cubic ordered Cs<sub>0.25</sub>Li<sub>0.75</sub>TaO<sub>3</sub> (Im-3); vdW-DF-cx; volume 11.6 Å³ per atom
trigonal Ag<sub>2</sub>CeN<sub>2</sub> (P-3m1), (0001) biaxial strain, ε<sub>∥</sub> = +2.4%, ε<sub>⊥</sub> = 0; r2SCAN; ⟨d<sub>NN</sub>⟩ 2.453 Å; minimum first-shell coordination distance d<sub>min</sub> of N 2.434 Å; maximum first-shell N–neighbour separation r<sub>max</sub> 2.481 Å
1T-palladium diselenide (P-3m1); HSE06; volume 20.3 Å³ per atom; vs experimental value: PdSe2 (Pbca): volume 21.20 Å³/atom (diffraction)
orthorhombic AgCu<sub>2</sub>PTe<sub>4</sub> (Aem2); r2SCAN; N(E) within ~0.4 eV of E<sub>F</sub> 0.459 states/eV per atom; E − E(I-42m ordering) 62.66 meV per atom
SnSi2 (Imma); optB86b-vdW; formation enthalpy 0.30 eV per atom
trigonal Cs<sub>2</sub>I<sub>6</sub>U (P-3m1); HSEsol; theoretical E<sub>gap</sub> 2.49 eV
tetragonal Li<sub>3</sub>O<sub>4</sub>Rh (I4/mmm); vdW-DF2; magnetic moment per atom 0.25 μB per atom
tetragonal InMnRh<sub>2</sub> (P4/mmm), ++− spin pattern; optPBE-vdW; magnetic moment per atom 0.39 μB per atom
hexagonal Ag<sub>3</sub>Ga<sub>3</sub>Ge<sub>2</sub>Pt (P-62m); LDA (remark: doubtful); N(E) within ~0.2 eV of E<sub>F</sub> 0.344 states/eV per atom
orthorhombic Ag<sub>2</sub>SiTe<sub>3</sub> (Imm2), +0.75% [100] uniaxial strain; r2SCAN; theoretical E<sub>gap</sub> 0.00 eV
orthorhombic TaTi<sub>2</sub> (Cmmm); PBEsol; volume 16.8 Å³ per atom
trigonal AuBiPb (P3m1); rSCAN; theoretical E<sub>gap</sub> 0.00 eV
Ca3V2O7 (I4/mmm); r2SCAN; ρ 4.022 g cm⁻³; ⟨d<sub>NN</sub>⟩ 2.024 Å; lattice parameter a 3.779 Å; lattice constant c 19.32 Å; average distance from the Ca site to its first coordination shell 2.610 Å
cubic AgAuSn<sub>4</sub> (Fd-3m); PET-OMat-S (machine-learned potential); polycrystalline shear modulus in the Voigt-Reuss-Hill approximation 4.44 GPa; E<sub>VRH</sub> 12.98 GPa; highest Gamma-point phonon wavenumber of the calculated cell 126.4 cm-1; E − E(P4/mmm ordering) 0.148 meV per atom; Poisson's ratio ν<sub>H</sub> in the Hill approximation 0.460; longitudinal acoustic velocity (polycrystalline average) 2.692 km/s
Mg2LaBiO6 (R3), R3 order with 50% unlike pairs; HSE06; volume 12.7 Å³ per atom
monoclinic Co<sub>2</sub>Ni<sub>3</sub>Pt<sub>2</sub> (C2/m), +2.4% [010] uniaxial strain; PBEsol; theoretical E<sub>gap</sub> 0.00 eV
triclinic C<sub>12</sub>H<sub>4</sub>I<sub>4</sub>Se<sub>2</sub>S<sub>4</sub> (P-1); vdW-DF2; volume 19.9 Å³ per atom
rhombohedral PPt (R-3m); r2SCAN+rVV10; volume 16.3 Å³ per atom
C8H12Cl4N4O2V2 (P-1), at 1 GPa; r2SCAN+D3(BJ); maximum atom-resolved spin moment 0.732 μ_B
rhombohedral Cl<sub>6</sub>K<sub>2</sub>ScTl (R3), R3-type order, 30% pairs of dissimilar atoms; HSE06; total energy with respect to the R3 configuration with 100% unlike-atom pairs -0.842 meV per atom
tetragonal Ba<sub>4</sub>LiMg<sub>3</sub> (P4/mmm); r2SCAN+SOC; formation enthalpy -0.04 eV per atom
tetragonal HfTa<sub>4</sub>W<sub>5</sub> (P4/mmm); r2SCAN; volume 17.1 Å³ per atom
InScO3 (R3m); r2SCAN; ρ 5.343 g cm⁻³; ⟨d<sub>NN</sub>⟩ 2.088 Å; lattice parameter a 3.437 Å; lattice constant c 18.94 Å; ⟨d<sub>NN</sub>⟩ (In site, 6-fold coordination) 2.236 Å
orthorhombic CuSe<sub>2</sub>Sr (Cmcm), biaxial ε<sub>∥</sub> = -2.4%, (001) plane; PBEsol; N(E) within ~0.2 eV of E<sub>F</sub> 0.136 states/eV per atom; strain energy E<sub>s</sub> 9.591 meV per atom; mean in-plane stress σ<sub>∥</sub> (positive = tensile) -2.595 GPa